Calculated properties

Calculations on cubic AlAgCoIr (F4̄3m) with PET-OMat-S (machine-learned potential) yield an arithmetic mean of the Voigt and Reuss shear moduli of 27.62 GPa, an aggregate Young's modulus Y (VRH) of 78.48 GPa, an elastic stiffness constant C11 of 170.4 GPa, an elastic stiffness constant C12 of 162.2 GPa, an elastic stiffness constant C44 of 73.57 GPa and a VRH Poisson's ratio of 0.421.

With r²SCAN, we obtain for monoclinic PdPt₂CoSi₄ (Pm) a volume of 14 Å3/atom.

Calculations on rhombohedral AlGa₄InP₆ (R3) with RPBE yield a directionally averaged hole effective mass (harmonic mean) of 0.296 m_0.

With PBE+U, we obtain for orthorhombic CoK₅O₄ (Pmn2₁) a net spin moment of 0.0 μB/atom.

Calculations on rhombohedral In₅Ba₆N (R3̄c) with PET-OMat-S (machine-learned potential) yield a volume of 37 Å3/atom. In experiments on it, the volume is 35.98 Å³/atom (293 K, diffraction).

Calculations on B2 AuZn (Pm-3m) with RPBE yield an incompressibility of 102 GPa. In experiments on it, the bulk modulus is 138.4 GPa (single crystal, from measured elastic constants).

Calculations on tetragonal Ti₂RbPCl₆ (P4/mmm) with GGA-PBEsol (remark: doubtful) yield an E_f of -1.1 eV/atom.

With r²SCAN, we obtain for 2H-WSSe (P6₃mc) a computed band gap of 0.9 eV. In the lab, WSSe (P3m1) shows an optical gap of 1.84 eV (film, 1 layer, photoluminescence band centre).

With GGA-PBE, we obtain for cubic lead titanium oxide (remark: doubtful) a conduction-band effective mass of 0.70 m_0.

With PET-OMat-S (machine-learned potential), we obtain for rhombohedral AlBi₂LaO₆ (R3) a frequency of the lowest Γ-point optical mode (negative values denote imaginary frequencies) of 72.81 cm⁻¹.

With DFT-LDA, we obtain for hexagonal LaSb₂As₃ (P6̄m2) (+0.75% biaxial strain in the (10-10) plane) (remark: doubtful) a density of states N(E) averaged over approximately EF ± 0.2 eV of 0.389 states/eV per atom.

Calculations on γ-indium monoselenide with GW (G₀W₀@PBE) yield a computed minimum direct band gap of 0.912 eV. Experimentally, it has a smallest direct gap of 1.35 eV (rhombohedral).

Calculations on a sheet of Hf3S4Se2 (+0.5% uniaxial strain in its plane, at right angles to a shortest lattice vector) with GGA-PBE yield an in-plane strain perpendicular to the loading direction of -0.091 %.

With r²SCAN+rVV10, we obtain for trigonal Bi₂Sc₂AsCl (P3m1) a density of states N(E) averaged over approximately EF ± 0.4 eV of 0.705 states/eV per atom.

Calculations on tetragonal RuZrSr₂O₆ (I4/m) (+1.5% uniaxial strain along [100]) with GGA-PBE yield a net spin moment of 0.2 μB/atom.

Calculations on Co3Pt2Si10 (I4/mmm) (-1.5% biaxial strain in the (100) plane) with r²SCAN yield a density of states N(E) averaged over approximately EF ± 0.4 eV of 0.211 states/eV per atom, a strain-induced change in total energy of 6.494 meV atom⁻¹ and an avg. in-plane stress (+ = tension) of -5.007 GPa.

With GGA-PBEsol, we obtain for Ba2SrSeO6 (Fm-3m) a mean electronic dielectric constant ε∞ of 4.183, a directionally averaged long-wavelength refractive index of 2.045 and a Δn (ne − no) of 0.000.

With GGA-PBE, we obtain for hexagonal CuNi (P6̄m2) a lattice parameter along the a axis of 2.509 angstrom, a c-axis length of 4.168 angstrom, a density of 8.932 g/cc, a mean NN distance of 2.509 angstrom and a shortest interatomic distance involving Ni of 2.509 angstrom.

With GFN1-xTB (tight binding), we obtain for hexagonal silicon carbide (SiC) (P6₃/mmc) (at 4 GPa) a frequency of the lowest Γ-point optical mode (negative values denote imaginary frequencies) of 73.86 cm⁻¹.

With r²SCAN, we obtain for zinc-blende GeC (F-43m) (+3.6% uniaxial strain along [111]) a strain-induced change in total energy of 20.48 meV atom⁻¹ and a σ (uniaxial, tension positive) of 14.89 GPa.

With DFT-LDA, we obtain for orthorhombic chromium(VI) oxide (CrO₃) (Ama2) (+2% uniaxial strain along [100]) a computed band gap of 1.8 eV. In the lab, unstrained CrO3 (Ama2) shows an optical gap of 2.0 eV.

With PET-MAD-S 1.6+D3(BJ) (machine-learned potential), we obtain for InBNP (P3m1) (remark: without LO-TO splitting) an ω_max(Γ) of 900 cm⁻¹.

With GFN1-xTB (tight binding), we obtain for SnGe (P-3m1) an arithmetic mean of the Voigt and Reuss shear moduli of 12.88 GPa, an aggregate Young's modulus Y (VRH) of 35.83 GPa, an elastic stiffness constant C11 of 65.02 GPa, an elastic stiffness constant C12 of 52.52 GPa, an elastic stiffness constant C13 of 37.62 GPa and an elastic stiffness constant C33 of 111.6 GPa.

With r²SCAN+D3(BJ)-ATM, we obtain for trigonal ordered Mg₀.₂₅Zn₀.₇₅Se (P3m1) a volume of 23 Å3/atom.